DFT results

According to r2SCAN+rVV10, BaTh2Sb2S [No. 129] has a volume of 31.9 Å³/atom.

According to r2SCAN meta-GGA, Ac2SbN [No. 11] has a calculated least direct gap of 0.30 eV.

According to r2SCAN meta-GGA, CsLa5Ge2Te4 [No. 164] has a volume of 36.4 Å³/atom.

According to r2SCAN meta-GGA, TaMoBC [No. 63] has a shear modulus of 220 GPa and a Young's modulus of 541 GPa.

At the r2SCAN meta-GGA level, BeMoN2 [No. 186] shows a shear modulus of 186 GPa and a Young's modulus of 460 GPa.

According to r2SCAN meta-GGA, Zr2Ru3OsSi2 [No. 160] has a density of 10.26 g/cm³, an energy above competing phases of 62 meV/atom and a cohesive energy of 6.68 eV/atom.

According to r2SCAN+rVV10, MgB3O3(OH)5·5H2O [No. 2] has a net magnetic moment of 0.00 μB/atom.

According to HSE06 hybrid DFT, Zr2GeO6 [No. 15] has a calculated least direct gap of 5.75 eV.

At the r2SCAN+rVV10 level, a (131)-oriented surface of Ac3AgS2 [No. 63] shows a surface energy of 0.90 J/m2.

At the HSE06 hybrid DFT level, YBi2Mn3O11 [Pn-3] (remark: the magnetic order is undecided) shows a largest atomic moment of 2.61 μB, a magnetisation of 0.51 T and a lead of parallel spins over the best other order of 49 meV per magnetic atom.

At the r2SCAN meta-GGA level, Ba23Pb(BO3)8P8 [No. 156] shows a density of 4.74 g/cm³, an energy above competing phases of 28 meV/atom and a cohesive energy of 5.49 eV/atom.

According to r2SCAN meta-GGA, a neutral nitrogen vacancy (V_N) in ScTi3N4 [No. 65] has a change of the net moment by a vacancy of 0.00 μB.

At the r2SCAN+rVV10 level, Zr6TaIn3C6Bi2 [No. 164] shows a formation energy of -0.72 eV/atom.

At the r2SCAN meta-GGA level, PbHf2O6 [No. 150] shows a net magnetic moment of 0.00 μB/atom.

According to r2SCAN meta-GGA, Dy2O2S [P63/mmc] (remark: 4f moments left out) has a net magnetic moment of 0.00 μB/atom.

At the r2SCAN meta-GGA level, SrPtO3 [Pbca] shows a mean surface energy of the equilibrium shape of 0.78 J/m², a share of the equilibrium shape on its main form of face of 48 %, a flatness of the equilibrium shape of 1.11, an elongation of the equilibrium shape of 3.23, a sphericity of the equilibrium shape of 0.78 and a formation energy of a 5 nm particle of -1.604 eV per atom.

At the r2SCAN meta-GGA level, Zn3OH2(OH)2 [No. 44] shows a bulk modulus of 43 GPa.

According to r2SCAN meta-GGA, a (110)-oriented surface of VFeSn [No. 216] has a work function of 4.54 eV.

According to r2SCAN meta-GGA, a copper interstitial defect (Cu_i) in ordered In2Se2.5S0.5 [No. 44] has a volume that one added Cu atom takes up of 7.4 Å³ and a change of the cell's net moment with one Cu atom added of 0.00 μB.

At the r2SCAN+U level, Ni17Rh2O20 [No. 1] shows a volume of 9.4 Å³/atom.

According to r2SCAN meta-GGA, La6Pd16Al7 [No. 225] has a bulk modulus of 102 GPa.

At the r2SCAN, against HSE06's band edges level, a nitrogen dopant on an oxygen site (N_O) in KCuU2V2O12 [No. 14] shows a dopant acceptor level above the valence-band top of 0.85 eV and a defect's deepest level, from the nearer band edge of 0.85 eV.

At the r2SCAN meta-GGA level, HoNi4Zn [No. 216] shows a shear modulus of 61 GPa and a Young's modulus of 163 GPa.

According to HSE06 hybrid DFT, Bi11CuTa3ReO28 [No. 1] has a calculated band gap of 2.15 eV.

According to r2SCAN+rVV10, Ra5N3 [No. 166] has a formation energy of -0.40 eV/atom.

At the HSE06 with spin-orbit coupling level, ordered W0.75Mo0.25S2 [No. 187] shows a calculated band gap of 1.28 eV. When W0.75Mo0.25S2 (alloy, P63/mmc) is measured, the optical gap is 1.9 eV (1 layer, reflectance contrast at room temperature).

At the r2SCAN meta-GGA level, a (01-13)-oriented surface of Pa2C [No. 164] shows a work function of 2.80 eV.

According to r2SCAN meta-GGA, the (010) surface of Ta4GaSiB4 [P2/c] has a work function of 4.48 eV.

At the G0W0 from r2SCAN level, ordered Sr0.75Ca0.25O2 [No. 140] (start: r²SCAN) shows a least direct gap by G0W0 from r2SCAN of 6.14 eV and an excess of the least direct gap over the band gap by G0W0 from r2SCAN of 0.00 eV.

At the r2SCAN meta-GGA level, Ta17Se3S4 [No. 12] shows a formation energy of -0.51 eV/atom.

According to r2SCAN meta-GGA, ZrTeO5 [C2/c] has a bulk modulus of 204 GPa.

At the r2SCAN+rVV10 level, KAuIn2S4 [P-3m1] (elements: metals) shows an energy of the cheapest swap of two unlike atoms of 1.04 eV.